With PBEsol+D3(BJ), we obtain for ordered Cd0.2Hg0.8S0.2Te0.8 (Imm2) a lowest optical phonon at the zone centre (negative if imaginary) of 17.80 cm⁻¹.

Calculations on ordered Ga0.2Al0.8N (I4/m) (at 16 GPa) with WC yield a calculated band gap of 3.80 eV.

With HSE, we obtain for AgAuAl2O4 (P-3m1) (2 + 2 superlattice) a calculated band gap of 1.43 eV.

Calculations on C9Si (R3m) with r²SCAN yield a lowest optical phonon at the zone centre (negative if imaginary) of 239.2 cm⁻¹.

With PET-OMAD-S (machine-learned potential), we obtain for CaLiScIn intermetallic (F-43m) a volume of 23.9 Å³/atom.

With optB86b-vdW, we obtain for ScHf3O2S2 (P3m1) a formation energy of -2.06 eV/atom.

Calculations on ordered K0.5Li0.5CuBr2 (I222) with PET-OMat-S (machine-learned potential) yield a volume of 29.6 Å³/atom.

With r²SCAN, we obtain for CrMoRu (Imma) a density of 10.01 g/cm³, a mean distance to the nearest neighbour of 2.547 Å, a lattice constant a of 4.807 Å, a lattice constant b of 5.015 Å, a lattice constant c of 6.856 Å and a mean distance from Cr to its 6 nearest neighbours of 2.428 Å.

With MACE-MPA-0 (machine-learned potential), we obtain for MgSnSiO5 (Cc) a volume of 12.3 Å³/atom.

Calculations on LuSb2O4Cl (P4/mmm) with r2SCAN+D3(BJ) (remark: without LO-TO splitting) yield a highest zone-center phonon frequency of 580 cm-1.

With HSE, we obtain for K3OI (Pm-3m) a lattice constant a of 5.323 Å, a density of 2.864 g/cm³, a mean distance to the nearest neighbour of 2.882 Å and a mean distance from K to its 2 nearest neighbours of 2.662 Å. In experiments on it, a = 5.283 Å (diffraction).

Calculations on TiZrTa2Ge2 (I4mm) with DFT-LDA (remark: doubtful: it includes the strain energy of another functional's geometry) yield a formation energy of -0.59 eV/atom.

With rVV10, we obtain for ordered HgBr1.25Cl0.25I0.5 (Fmm2) (remark: doubtful: the cell and its end members may not have kept one structure) an energy of mixing from Hg2Br3I and Hg2Cl3I in the Pmm2 structure of 1.399 meV/atom.

Calculations on Sc2Mn3Ir intermetallic (R-3m) with r²SCAN (remark: doubtful: it relaxed to a cell whose proportions differ from the given one's by over 8%) yield an elastic constant C13 of 43.06 GPa, an elastic constant C33 of 163.7 GPa, an elastic constant C44 of 62.10 GPa, a largest spin moment on one atom of 3.304 μB, a Poisson's ratio (Hill average) of 0.233 and a longitudinal speed of sound in a polycrystal of 4.529 km/s.

Calculations on Sc4Y3N7 (Immm) with r2SCAN+D3(BJ)-ATM (remark: doubtful: it includes the strain energy of another functional's geometry) yield a formation energy of -2.10 eV/atom.

Calculations on RaSrSeTe (R3m) with SCAN yield a hole mass (harmonic mean over directions) of 0.490 m_e.